Mo4S3Se4Te (Cm) by GFN1-xTB (tight binding) => hole mass (harmonic mean over directions) 2.560 m_e
PrBi2O4Cl (P4/mmm) by r²SCAN => calculated band gap 0.00 eV
brookite TiO2, +1% (001) biaxial strain by LAK => calculated band gap 2.93 eV; vs measured: unstrained TiO2 (brookite, Pbca): band gap 3.0 eV
alpha-GaN, +1.6% (11-20) biaxial strain by PBEsol => volume 11.6 Å³/atom; vs measured: unstrained GaN (P63mc): volume 11.52 Å³/atom (diffraction)
Sc2PbSnO6 (R3), +2.25% shear strain between [1-100] and [11-20] by MACE-MPA-0 (machine-learned potential) => energy relative to the unstrained cell 1.237 meV/atom, shear stress 1.307 GPa
MoSeTe (P6_3mc), +1% (0001) biaxial strain by PBE+D3(BJ) => lattice constant a 3.420 Å, lattice constant c 13.11 Å, density 7.564 g/cm³, mean distance to the nearest neighbour 2.603 Å, shortest distance from Te to its first shell of neighbours 2.716 Å, longest distance from Te to its first shell of neighbours 2.716 Å
Sn2GeSi (Cm) by PET-OMat-S (machine-learned potential) => lowest optical phonon at the zone centre (negative if imaginary) 37.62 cm⁻¹
rock-salt BaSe (Fm-3m) by PBEsol (remark: without LO-TO splitting) => top optical phonon 108 cm-1; vs measured: highest zone-centre phonon 100 cm⁻¹ (infrared reflection TO mode)
Al3P2As (P3m1) by PBE => bulk modulus 77 GPa
MgSiN2 (R3m), +3% (0001) biaxial strain by PBE (remark: without LO-TO splitting) => top optical phonon 1002 cm-1; vs measured: unstrained MgSiN2 (wurtzite-derived orthorhombic, Pna21): highest zone-centre phonon 1026 cm⁻¹ (powder, Raman)
Si (Ia-3) by Tersoff (force field) => lowest optical phonon at the zone centre (negative if imaginary) 178.4 cm⁻¹
indium gallium aluminum arsenide (InGa2Al2As5) (I-4m2), +3% (001) biaxial strain by GFN1-xTB (tight binding) => volume 23.8 Å³/atom
tantalum cobalt silicide (TaCoSi2) (Pmmm) by PBEsol => energy of formation -0.31 eV/atom
Li-Cd-Pb compound Li2CdPb (Fm-3m) by MACE-MPA-0 (machine-learned potential) => shear modulus (Hill average) 15.26 GPa, Young's modulus (Hill average) 38.56 GPa, elastic constant C11 35.02 GPa, elastic constant C12 23.17 GPa, elastic constant C44 28.16 GPa, Poisson's ratio (Hill average) 0.263
beta-TaNO (P2_1/c), -3.6% [001] uniaxial strain by r²SCAN => volume 10.5 Å³/atom; vs measured: unstrained TaNO (P21/c): volume 10.66 Å³/atom (diffraction)
Fe-Pt-Mn compound Fe2PtMn9 (P4/mmm), +3% [100] uniaxial strain by LDA => calculated band gap 0.00 eV
GaAlN2 (C2/m), on the lattice of ScAlN2 by r²SCAN => mean distance to the nearest neighbour 2.131 Å, mean distance from the Ga site to its 6 nearest neighbours 2.164 Å
sodium vanadium iron oxide (NaV3Fe2O8) (R3m) by PBE+U => energy of formation -2.15 eV/atom
barium lead tin oxide (BaPbSn2O6) (Pmm2) by MACE-MPA-0+D3(BJ) (machine-learned potential) => volume 14.2 Å³/atom
In4Te2SeS (P3m1) by PBE+D3(BJ) => lowest optical phonon at the zone centre (negative if imaginary) 22.44 cm⁻¹
lead strontium ruthenium oxide (PbSrRu2O6) (Imm2) by SevenNet-0 (machine-learned potential) => bulk modulus 150 GPa
BaSrSnTiO6 (Pmmm), +0.5% uniaxial strain along [001] by PBEsol => longest distance from Sr to its first shell of neighbours 2.860 Å, mean transverse strain -0.122 %
cadmium tin oxide (CdSnO2) (P4mm) by PBEsol+D3 => mean electron mass 0.35 m_e
MoCaS2Cl (I-4m2), +3% [100] uniaxial strain by PET-OMAD-S (machine-learned potential) => energy relative to the unstrained cell 3.969 meV/atom, uniaxial stress, positive in tension 1.831 GPa
MgPbSSe (Pmm2) by r²SCAN => lattice constant a 4.227 Å, lattice constant b 4.477 Å, lattice constant c 6.429 Å, density 4.675 g/cm³, mean distance to the nearest neighbour 2.602 Å
Na-Mg-V compound NaMg14V (P-6m2), +0.8% (0001) biaxial strain by PBEsol => net moment 0.20 μB/atom
hafnium titanium oxide (Hf3TiO8) (I-42m), at 16 GPa by HSE06 => calculated smallest direct gap 5.278 eV
Au-Li compound Au4Li (R-3m), -1% (0001) biaxial strain by PBEsol => density of states within about 0.2 eV of the Fermi level 0.278 states/eV per atom
tin platinum sulfide (SnPt2S6) (P-31m) by rev-vdW-DF2 => energy of formation -0.55 eV/atom
barium strontium titanium oxide (BaSrTi2O6) (P4mm), -1.5% (001) biaxial strain by CHGNet 0.3.0 (machine-learned potential) => energy relative to the unstrained cell 4.401 meV/atom, mean in-plane stress, positive in tension -3.500 GPa
indium yttrium scandium nitride (In4YSc3N8) (P3m1), -2% (11-20) biaxial strain by r²SCAN => strain normal to the (11-20) plane 2.256 %
zincblende BeS, -0.75% [001] uniaxial strain by HSE06@PBE => calculated smallest direct gap 6.785 eV